Calculations on orthorhombic ruthenium sesquisilicide with GGA-PBEsol yield a cell volume per atom of 13.6 A^3/atom. Experiment gives it a volume of 13.45 Å³/atom (diffraction). With GGA-PBE, we obtain for hexagonal La2O2S (P-3m1) a cell volume per atom of 19.9 A^3/atom. Experiment gives La2O2S (P-3m1) a volume of 19.70 Å³/atom (diffraction).